DFT results

At the DFT (PBE) level, the (110) face of half-Heusler NbFeSb (8.4 Å film) (remark: doubtful) shows a specific surface energy of 1.91 J m⁻².
According to DFT (PBE), rock-salt VC in Fm-3m has a density of electronic states g(E) within roughly 0.4 eV on either side of the Fermi level of 0.552 states/eV per atom.
According to DFT (PBEsol), SnCSi<sub>6</sub> in Pm has an E<sub>form</sub> of 0.16 eV atom⁻¹.
According to B3LYP, a neutral Al-on-P antisite defect in wurtzite AlP in P6<sub>3</sub>mc (36-atom cell) (remark: doubtful) has a calculated largest E<sub>g</sub> near the Fermi energy of 1.433 eV and a calculated electronic gap between occupied and empty levels of 1.433 eV. In experiments on undoped AlP (F-43m), the band gap is 2.45 eV (300 K, indirect absorption edge).